## BiScO4 (space group P2/c)
r2SCAN+rVV10 results
calculated energy band gap: 1.6 eV

## Ca2HfZrSb2 (space group P-4m2)
r²SCAN results
calculated energy band gap: 0.0 eV

## Ga2Al3 (space group P-3m1)
r²SCAN results
calculated energy band gap: 0.0 eV

## CaSc2Se4 (space group Pnma)
r2SCAN+rVV10 results
calculated energy band gap: 1.2 eV

## Rb3BaH5 (space group P-3m1)
r²SCAN results
calculated energy band gap: 2.0 eV

## Mn4Fe5Ga2Ge3 (space group Cmmm)
r²SCAN results
calculated energy band gap: 0.0 eV

## NaHSeO4 (space group P2_1/c)
GW (G0W0@r2SCAN) results
calculated energy band gap: 7.7 eV

## spinel CdAl2O4 (space group Fd-3m)
DD-r2SCANH with spin-orbit coupling results
calculated energy band gap: 6.0 eV

## Ni4As3Se2 (space group R3m)
GGA-PBEsol results
calculated energy band gap: 0.0 eV

## SrHI (space group P4/nmm)
HSE results
calculated energy band gap: 4.0 eV

## perovskite NdRhO3
r²SCAN results
remark: 4f levels left out
calculated energy band gap: 0.9 eV

## C15 YRh2
GGA-PBE results
calculated energy band gap: 0.0 eV

## TlPb2BrCl6 (space group P2_1/m)
DD-r2SCANH with spin-orbit coupling results
calculated energy band gap: 3.2 eV

## Li2MgTi2N4 (space group P-4m2)
r²SCAN results
calculated energy band gap: 2.0 eV

## CdBeSiSe4 (space group I-4)
GW (G0W0@r2SCAN) results
calculated energy band gap: 3.9 eV

## LiTlO2 (space group I4_1/amd)
DD-r2SCANH with spin-orbit coupling results
calculated energy band gap: 1.6 eV

## RbYZnTe3 (space group Pnma)
HSE results
calculated energy band gap: 2.0 eV

## NbAs (space group P-6m2)
r2SCAN+rVV10 results
calculated energy band gap: 0.0 eV
lab value: NbAs (I41md): band gap 0 eV (metallic, no gap)

## Al(CN)3 (space group Fm-3m)
r2SCAN+rVV10 results
calculated energy band gap: 5.7 eV

## ZnSbO2Br (space group P4mm)
HSE results
calculated energy band gap: 3.0 eV

## CaMg2Cl6 (space group P-31m)
DD-RSH-CAM results
calculated energy band gap: 8.8 eV

## YZn2 (space group Imma)
GGA-PBEsol results
calculated energy band gap: 0.0 eV

## VCoNi2 (space group Cmcm)
r²SCAN results
calculated energy band gap: 0.0 eV

## SnP2S6 (space group R3)
HSE results
calculated energy band gap: 2.0 eV
lab value: band gap 2.3 eV (layered rhombohedral R3, single crystal, UV-Vis-NIR transmission)